Formula; Symmetry; System; measured; Functional; Remark; Volume [Å³/atom]
tetragonal Nb₂CN; P4/mmm; [100] axis strained uniaxially by +3%; -; DFT-PBE; -; 11.2
rhombohedral InAl₄Sb₅; R3m; under an applied pressure of 2 GPa; -; DFT-PBEsol; -; 29.3
tetragonal SrNbO₃; P4/mbm; [001] axis strained uniaxially by +1.6%; unstrained SrNbO3 (Pnma): volume 13.07 Å³/atom (diffraction); DFT (LDA); -; 12.7
tetragonal LuPb₂SbO₆; P4/mmm; -; -; DFT (r2SCAN); -; 14.3
Nb8As3P5; Cm; -; -; DFT-PBEsol; -; 16.1
TaMo7; C2/m; at 8 GPa; -; EAM (force field); -; 15.4
tetragonal NaBiHf₂O₆; P4/mmm; under an applied pressure of 10 GPa; -; DFT (r2SCAN); -; 12.8
Mg2CdZnSe4; P3m1; -; -; PET-OMAD-S+D3(BJ) (machine-learned potential); -; 24.8
cubic NbN; -; -; volume 10.50 Å³/atom (diffraction); DFT-PBE; -; 10.8
orthorhombic Fe₄Co; Fmmm; -1% equibiaxial strain in (001); -; EAM (force field); -; 11.4
cubic MgZnIn₄O₈; F4̄3m; under an applied pressure of 9 GPa; -; PET-OMat-S+D3(BJ) (machine-learned potential); -; 12.3
Co15Al4; P4/mmm; -2% biaxial strain in the (001) plane; -; DFT-PBEsol; -; 11.2
NiFe; Cm; -; NiFe (P4/mmm): volume 11.49 Å³/atom (diffraction); DFT-PBE; -; 11.3
hexagonal HgS; P6₃mc; +0.75% equibiaxial strain in (0001); unstrained HgS (F-43m): volume 25.05 Å³/atom (diffraction); PBEsol+D3(BJ); -; 24.9
anti-CdI2-type Ti₂O; -; +0.5% equibiaxial strain in (0001); -; DFT (LDA); -; 11.6
rock-salt SiC; -; +3% equibiaxial strain in (001); unstrained SiC (R3m): volume 10.36 Å³/atom (diffraction); GFN1-xTB (tight binding); -; 9.6
cubic ZnTe; -; -; volume 28.22 Å³/atom (diffraction); DFT (r2SCAN); -; 28.3
monoclinic Li₄TiCO₆; C2; -1% equibiaxial strain in (001); -; DFT-PBEsol; -; 9.8
ScTaNb2Mn2; Imm2; -2% biaxial strain in the (001) plane; -; SevenNet-0 (machine-learned potential); -; 16.5
trigonal ScYN₂; P3m1; -; -; MACE-MPA-0 (machine-learned potential); doubtful; 15.4
orthorhombic Hf₂Zr₂TiN₅; Immm; -; -; DFT (r2SCAN); -; 11.4
cubic MnTe; Fm3̄m; +1% equibiaxial strain in (111); unstrained MnTe (P63/mmc): volume 26.62 Å³/atom (diffraction); DFT-PBE; not the ground state; 25.3
HfTeO4; Cmmm; -; -; DFT-PBE; -; 13.7
rhombohedral GeSi₃; R3m; -; -; MACE-MPA-0 (machine-learned potential); -; 21.1
rhombohedral Cd₂SeTe; R3m; -; -; CHGNet 0.3.0 (machine-learned potential); -; 32.9
Zr3Te2S; R32; -0.8% biaxial strain in the (0001) plane; -; PET-OMat-S (machine-learned potential); -; 22.1
orthorhombic NbMo₃; Cmmm; [010] axis strained uniaxially by +1%; -; DFT-PBEsol; -; 15.8
HfMoO5; I4mm; -; -; DFT-PBEsol; -; 19.0
orthorhombic Ag₅CuSn₂; Pmm2; -; -; PET-OMAD-S (machine-learned potential); -; 17.4
hexagonal TaMoTe₄; P6̄m2; -; -; DFT (LDA); -; 24.9
Ga4SbN3; P-43m; -; -; DFT (LDA); -; 14.6
orthorhombic Si₃CGe₂; Imm2; +3% equibiaxial strain in (001); -; DFT-PBEsol; -; 17.5